{"compound": "wurtzite ZnTe", "system": "started as wurtzite", "expt.": "ZnTe (P63mc): band gap 2.3 eV (nanostructure, micro-photoluminescence of single nanowires at room temperature)", "method": "DFT-r2SCAN", "computed E_gap [eV]": 1.8}
{"compound": "Ti₂CoPd₂Si₄", "space_group": "No. 164", "system": "+1.6% uniaxial strain along [11-20], other dimensions held", "method": "HISS", "computed E_gap [eV]": 0.0}
{"compound": "hexagonal ZnS", "expt.": "band gap 3.91 eV (2H, 2 K, gap at Gamma)", "method": "DFT-HSE06", "computed E_gap [eV]": 3.4}
{"compound": "V3Nb2Al", "space_group": "P4/mmm", "method": "HISS+SOC", "computed E_gap [eV]": 0.0}
{"compound": "Rh₅Cu₃", "space_group": "No. 65", "method": "DFT-PBEsol", "computed E_gap [eV]": 0.0}
{"compound": "VSi4", "space_group": "Im-3m", "method": "DFT-r2SCAN", "computed E_gap [eV]": 0.0}
{"compound": "ordered In₀.₆₂₅Ga₀.₃₇₅P₀.₅As₀.₅", "space_group": "No. 8", "system": "+1.5% biaxial strain in the (010) plane", "method": "B3LYP", "computed E_gap [eV]": 1.0}
{"compound": "HfTiPt₉In", "space_group": "No. 139", "system": "at 8 GPa", "method": "DFT-HSE06", "computed E_gap [eV]": 0.0}
{"compound": "VIr", "space_group": "No. 123", "system": "on the lattice of VCu", "method": "DFT-HSE06", "computed E_gap [eV]": 0.0}
{"compound": "CdGeCl₆", "space_group": "No. 148", "method": "DD-r2SCANH", "computed E_gap [eV]": 3.8}
{"compound": "Li2MoO4", "space_group": "Fd-3m", "method": "DFT-r2SCAN", "computed E_gap [eV]": 4.3}
{"compound": "rhombohedral Al4C3", "space_group": "R-3m", "expt.": "band gap 2.3 eV (single crystal, optical absorption)", "method": "HSE12", "computed E_gap [eV]": 2.5}
{"compound": "Ti6CuGa2", "space_group": "P-62m", "method": "DFT-HSE06", "computed E_gap [eV]": 0.0}
{"compound": "Os₂BC", "space_group": "No. 187", "method": "DFT-r2SCAN", "computed E_gap [eV]": 0.0}
{"compound": "CoPd", "space_group": "No. 51", "system": "-1.5% biaxial strain in the (001) plane", "expt.": "unstrained Pd0.5Co0.5 (alloy): band gap 0 eV (metallic, no gap)", "method": "DFT-PBEsol", "computed E_gap [eV]": 0.0}
{"compound": "C₁₂H₁₀Cl₂HgN₂O₄", "space_group": "No. 2", "method": "HSE06+D3(BJ)", "computed E_gap [eV]": 3.5}